Simulation summary

## SiP (#164), under biaxial strain of +0.5% in the (0001) plane
r2SCAN+D3(BJ) results
remark: without LO-TO splitting
top zone-centre optical mode: 559 1/cm
experiment: unstrained SiP (Cmc21): highest zone-centre phonon 554 cm⁻¹ (polarised Raman)